Computed values

Within DFT (PBEsol), ordered W$_{0.5}$Mo$_{0.5}$O$_3$ in Amm2 (+3.6% shear strain between [100] and [010]) (remark: doubtful) is found to have an average distance from each atom to its closest neighbor of 1.796 Å, a minimum first-shell coordination distance d$_{min}$ of W of 1.793 Å and a longest center-to-vertex distance in the W coordination polyhedron of 2.101 Å.
Measurements on KNbO3 (orthorhombic perovskite, Amm2) find a formation enthalpy of -1336 kJ/mol (powder, 298 K, oxide melt solution calorimetry with thermochemical cycle). Within DFT (PBEsol), rhombohedral perovskite KNbO$_3$ is found to have an E$_{form}$ of -2.6 eV atom⁻¹.
An atomically thin sheet of BiInSe$_3$ (+2.4% uniaxial strain in its plane, at right angles to a shortest lattice vector) was studied in DFT-LDA, where its theoretical lowest direct bandgap equals 0.681 eV.
Within HSE06@PBE, LaYGa2O6 in Fm-3m is found to have a theoretical bandgap of 4.8 eV.